Simulation summary

ClO2U (space group Cmcm, no. 63); r2SCAN+rVV10; volume: 19.1 Å³/atom
NNaO3 (space group C2221, no. 20); r2SCAN; formation energy: -0.94 eV/atom; vs experimental value: NNaO3 (R-3c): formation enthalpy = -467.9 kJ/mol, or -0.9699 eV/atom (298 K)
ordered Hf0.5Ti0.5O2 (space group I41/a, no. 88); r2SCAN; formation energy: -3.54 eV/atom; vs experimental value: HfTiO4 (orthorhombic alpha-PbO2 type, disordered, Pbcn): formation enthalpy = -2034 kJ/mol (powder, 298 K, oxide-melt solution calorimetry with tabulated oxide enthalpies)
CsCu3O4 (space group Cmmm, no. 65); PBE; net magnetic moment: 0.00 μB/atom
F6RhRu (space group R-3, no. 148); r2SCAN+rVV10; largest atomic moment: 0.65 μB; magnetisation: 0.00 T; lead of parallel spins over the best other order: -0.4 meV per magnetic atom
Be4Ni4Tm (space group I4/mmm, no. 139); PBE; shear modulus: 57.8 GPa; Young's modulus: 152 GPa
ordered Hf0.4Zr0.6N (space group R3m, no. 160); r2SCAN; density: 9.77 g/cm³; energy above competing phases: 27 meV/atom; cohesive energy: 7.31 eV/atom; states at Fermi level: 0.36 per eV per atom
CaMn3O12V4 (space group C2/m, no. 12); r2SCAN+U; shear modulus: 103 GPa; Young's modulus: 265 GPa